Calculated properties

Task: estimate the r2SCANh result for KAgAlF5 (space group Pmmm) (+2.25% shear strain between [001] and [100]).
Answer: calculated band gap 4.79 eV

Q: What does GGA-PBE give for Pb2V2O7 (space group Fd-3m)?
A: The lowest optical phonon at the zone centre (negative if imaginary) is -336.9 cm⁻¹.

Q: What does LDA give for Fe₃CoPd₃ (space group Cm) (at the lattice parameters of Fe₃CoNi₃)?
A: The density of states within about 0.2 eV of the Fermi level is 1.420 states/eV per atom, the spin polarisation near the Fermi level is 11.11 % and the largest spin moment on one atom is 2.187 μB.

Task: estimate the LDA result for ScSbSe₂Te (space group R3m).
Answer: elastic constant C13 19.53 GPa, elastic constant C33 54.54 GPa, elastic constant C44 20.12 GPa and Poisson's ratio (Hill average) 0.252

Q: What does PET-OMat-S+D3(BJ) (machine-learned potential) give for SrHfO₃ (space group R3m) (remark: doubtful)?
A: The volume is 13.9 Å³ per atom.

Task: estimate the optB88-vdW result for NbSnSSe₃ (space group P3m1).
Answer: volume 23.8 Å³ per atom

Task: estimate the r²SCAN result for CoZr₂O₅ (space group Cmcm).
Answer: largest spin moment on one atom 2.690 μB

Task: estimate the GGA-PBEsol result for Ta₄RuN₅ (space group P6̄m2).
Answer: formation energy -0.90 eV per atom

Task: estimate the PBE+U result for Fe₅CdO₈ (space group I4̄m2).
Answer: magnetic moment 0.29 μB per atom

Q: What does PBE+U give for Gd₃ReC₇ (space group Cmcm)?
A: The magnetic moment is 1.91 μB per atom.

Task: estimate the PBE+D3(BJ) result for Ti2SSe2Te (space group P-3m1).
Answer: density of states within about 0.4 eV of the Fermi level 0.605 states/eV per atom

Task: estimate the PBE0@PBE result for ordered Sn₀.₁₂₅Ge₀.₈₇₅S (space group Cm).
Answer: calculated band gap 2.49 eV

Task: estimate the GGA-PBE result for ordered Mg₀.₅Zn₀.₅O (space group P4̄m2) (+2.4% isotropic strain within the (001) plane).
Answer: electron effective mass 0.26 electron masses

Task: estimate the GGA-PBEsol result for ordered Hf₀.₅Zr₀.₅N (space group P4/mmm) (+0.8% isotropic strain within the (001) plane).
Answer: volume 11.7 Å³ per atom

Task: estimate the GGA-PBE result for Ag₈SnSe₆ (space group Pmn2₁) (+5.4% [010]/[001] shear strain) (remark: doubtful: the gap is so narrow that the bands may be crossed or inverted).
Answer: calculated smallest direct gap 0.139 eV
In the lab, unstrained Ag8SnSe6 (Pmn21) shows a band gap of 0.8 eV (powder, optical absorption).

Task: estimate the GGA-PBE result for PtNi₃Ge₄ (space group Pm) (remark: doubtful: it includes the strain energy of another functional's geometry).
Answer: formation energy -0.33 eV per atom